First-principles data

Task: estimate the PBE result for SnGeSi6C8 (space group Cm).
Answer: density 4.133 g/cm³, mean distance to the nearest neighbour 1.910 Å, lattice constant a 20.93 Å, lattice constant b 3.183 Å, lattice constant c 5.520 Å and β of the conventional cell 95.06 °

Task: estimate the PBEsol result for N on the O site (site 1 of 4) in ordered Sn₀.₅Si₀.₅O₂ (space group P2₁) (1/16 substitution) (remark: doubtful).
Answer: largest spin moment on one atom 0.582 μB

Task: estimate the PBE result for a film with its surfaces parallel to the (110) planes of palladium (approximately 8 Å thick, with Cu on the outermost Pd sites).
Answer: mean distance to the nearest neighbour 2.578 Å, height between the outermost atoms 6.468 Å and distance from a replaced site to the nearest atom of the rest of the film 2.551 Å

Task: estimate the revPBE result for a neutral Hf vacancy in HfZrN2 (space group P-6m2) (36-atom cell, from the pure elements) (remark: doubtful: it includes the strain energy of another functional's geometry).
Answer: formation energy 3.3 eV

Q: What does PBEsol give for Mg₃Se₂S (space group Cmc2₁)?
A: The static dielectric constant is 7.

Task: estimate the PET-OMat-S+D3(BJ) (machine-learned potential) result for In₄Al₂P₃As₃ (space group Cm).
Answer: bulk modulus 64 GPa

Q: What does r2SCAN give for TiVP₄O₁₄ (space group P1) (remark: doubtful)?
A: The electron effective mass is 3.73 electron masses.

Q: What does r2SCAN give for ordered AlSb₀.₂₅P₀.₂₅As₀.₅ (space group Pm)?
A: The volume is 24 Å³ per atom.

Q: What does PBE give for the (010) surface of Cd4SeTe3 (space group Cm) (6.9 Å film)?
A: The ionization energy is 5.5 eV.

Q: What does PBE give for the (11-20) surface of SnSiGe2 (space group R3m) (8.4 Å film, hydrogen-capped)?
A: The surface energy relative to the bulk and H2 molecules is 0.235 J/m².

Task: estimate the r2SCAN result for Se on the Te site in a sheet of copper monotelluride (1/16 substitution) (remark: doubtful).
Answer: work function 4.8 eV

Task: estimate the PBE result for a film with its surfaces parallel to the (001) planes of molybdenum digermanide (approximately 12 Å thick, with Al on the outermost Ge sites).
Answer: work function 3.5 eV

Q: What does PBE give for the (10-10) surface of InGa5P3As3 (space group P31m) (6.0 Å film)?
A: The surface energy is 0.5 J/m².

Q: What does B3LYP give for Ta on the Ti site in Ti₃MnO₈ (space group P6₃mc) (1/6 substitution)?
A: The calculated gap between filled and empty levels is 2.868 eV, the net spin moment of the cell is 7 μB and the largest spin moment on one atom is 3.702 μB.

Q: What does MACE-MPA-0 (machine-learned potential) give for CdAl₂HfO₆ (space group P3̄m1)?
A: The volume is 11 Å³ per atom.

Task: estimate the MS2 result for Ta₄CN (space group P2₁/m) (remark: doubtful: it includes the strain energy of another functional's geometry).
Answer: formation energy -0.7 eV per atom

Q: What does WC give for GeSiO4 (space group P21/c) (remark: doubtful: it includes the strain energy of another functional's geometry)?
A: The formation energy is -2.1 eV per atom.

Task: estimate the PBE+D4 result for a Li₂Zn(112̄0) slab (space group R3m) (7.1 Å thin film).
Answer: work function 3.0 eV

Q: What does PBEsol give for PtAuSn₈ (space group C222) (remark: doubtful)?
A: The density of states within about 0.4 eV of the Fermi level is 0.418 states/eV per atom.

Task: estimate the PBE+D3(BJ) result for an ultrathin sheet of ZrSSe (space group P3m1) (1L nanosheet).
Answer: ionization energy 5.8 eV

Q: What does SevenNet-l3i5 (machine-learned potential) give for ordered SrZr₀.₅Ti₀.₅O₃ (space group Fm3̄m)?
A: The formation energy is -3.2 eV per atom.

Q: What does PBEsol give for a neutral Ti vacancy defect in TiNiCd (space group P6̄2m) (27-atom host supercell, chemical potentials taken from the elemental phases)?
A: The formation energy is 2.1 eV.

Q: What does RPBE+D3 give for GaAl₂PAs₂ (space group Imm2) (remark: doubtful: it includes the strain energy of another functional's geometry)?
A: The formation energy is -0.5 eV per atom.

Q: What does PBE0@PBE give for an ultrathin sheet of ordered Sb₂S₁.₅Se₁.₅ (space group Pmc2₁) (1L nanosheet)?
A: The calculated smallest direct gap is 2.388 eV.
In experiments on Sb2S1.5Se1.5 (alloy, Pnma), the band gap is 1.33 eV (nanostructure, optical absorption).

Task: estimate the RPBE result for a Ca₂WN₂(010) slab (space group C2/m) (5.2 Å thin film).
Answer: density of states within about 0.2 eV of the Fermi level 0.447 states/eV per atom

Task: estimate the HSE06@PBE result for neutral In on the Al site in ordered In₀.₅Al₀.₅N (space group P3m1) (supercell of 36 atoms).
Answer: calculated widest gap near the Fermi level 1.987 eV and calculated gap between filled and empty levels 1.987 eV
Experiment gives In0.5Al0.5N (alloy, wurtzite, P63mc) an optical gap of 2.56 eV (film, sputtered on sapphire, degenerate n-type 10^20-10^21 cm-3, Burstein-Moss shifted).

Q: What does LDA give for Si on the P site in boron phosphide (space group P6₃/mmc) (1/18 substitution) (remark: doubtful: it includes the strain energy of another functional's geometry)?
A: The substitution energy is 1.8 eV.

Q: What does PBE+D3 give for a neutral As vacancy in Al3PAs2 (space group Imm2) (30-atom cell) (remark: doubtful)?
A: The net spin moment of the cell is 1 μB.

Task: estimate the HSE06 result for ordered CaTe₀.₇₅Se₀.₂₅ (space group Pm3̄m).
Answer: calculated widest gap near the Fermi level 2.380 eV and calculated gap between filled and empty levels 2.380 eV

Q: What does r2SCAN give for a (001) film of CoAl (about 12 Å thick (on the ordered crystal's own axes), with Si for the outermost Al) (remark: doubtful)?
A: The work function is 5.0 eV.

Task: estimate the PBEsol result for a neutral Mo vacancy defect in NbMoS₄ (space group P6̄m2) (24-atom host supercell, chemical potentials taken from the elemental phases) (remark: doubtful: it includes the strain energy of another functional's geometry).
Answer: formation energy 6.9 eV

Q: What does HSE06 give for an ultrathin sheet of lead bromide?
A: The calculated band gap is 3.6 eV.